DFT results

## ordered Sn₀.₅Ge₀.₅N (010) (space group Ima2), 11.5 Å thick film
HSE06+D3(BJ) results
calculated band gap: 1.24 eV

## Ni₂Pt, (001) film, thickness ≈ 12 Å, indexed as {110} in the underlying cubic cell, Pd substituted for the outermost Ni
LDA results
calculated band gap: 0.00 eV

## Sn3GeS8 (space group P2/m), sheet, 1 layer
rev-vdW-DF2 results
calculated band gap: 1.16 eV

## KMgAs (space group P63mc)
HSE06@PBE results
calculated band gap: 0.99 eV

## GaAl₃Te₂SeS (space group P3m1)
HSEsol results
calculated band gap: 1.27 eV

## Ba2SiGe3 (space group C2221)
GGA-PBEsol results
calculated band gap: 0.00 eV

## Fe2P-type Pt₂Ge (space group P6̄2m)
MS2 results
calculated band gap: 0.00 eV

## MgCd2HgTe4 (space group Amm2)
PBE0@PBE results
calculated band gap: 1.70 eV

## BiNbS2Se2 (space group Pm), sheet, 3 layers
HSE results
calculated band gap: 0.47 eV

## Al3P2As (space group I-4m2), (100) surface, 5.9 Å film
vdW-DF-C09 results
calculated band gap: 0.33 eV

## ordered MgBr₀.₅Cl₁.₅ (space group C2/m), sheet, 1-layer
HSE results
calculated band gap: 6.92 eV

## T′-La2CuO4 (space group I4/mmm), (100) surface, 7.9 Å film
r²SCAN results
calculated band gap: 0.00 eV

## Al₂Ga₂C₃ (space group R3̄m)
PBE+D3(BJ) results
calculated band gap: 0.36 eV

## Sb₄Se₃Te₂S (space group Cm)
HSE results
remark: doubtful: the step to a band edge, which was taken from another method's bands, may not hold here
calculated band gap: 0.23 eV

## WZ AlAs (101̄0), 10.5 Å thick film
HSE06@PBE results
calculated band gap: 2.28 eV
measured: bulk AlAs (F-43m): band gap = 2.16 eV (298 K)

## Be3La2As4 (space group P-6m2)
GGA-PBE results
calculated band gap: 0.00 eV

## CaCO (space group I4mm), (100) surface, 9.0 Å film
GGA-PBE results
calculated band gap: 0.00 eV

## Nb₂MgPb₃O₉ (space group P3̄m1)
HSEsol results
remark: doubtful: the step to a band edge, which was taken from another method's bands, may not hold here
calculated band gap: 3.80 eV
measured: Nb2MgPb3O9 (alloy, Pm-3m): band gap = 3.41 eV (spectroscopic ellipsometry)

## EuS (space group Fm-3m)
HSE03 results
remark: doubtful: the result may owe much to the strain of another method's geometry
calculated band gap: 0.00 eV
measured: optical gap = 1.65 eV (298 K, absorption threshold, optical absorption)

## ZnHgCdTe₃ (010) (space group Cm), 6.9 Å thick film
GGA-PBEsol results
calculated band gap: 1.19 eV

## NbTaY₂O₈ (space group P1̄)
GGA-PBEsol results
calculated band gap: 2.41 eV

## NaTl (space group Pm-3m), (110) surface, 10.9 Å film
vdW-DF2 results
calculated band gap: 0.00 eV

## GaAlLi₂O₄ (space group C222₁)
r²SCAN results
calculated band gap: 4.47 eV

## VMoS4 (space group P-1)
HSE03 results
calculated band gap: 0.00 eV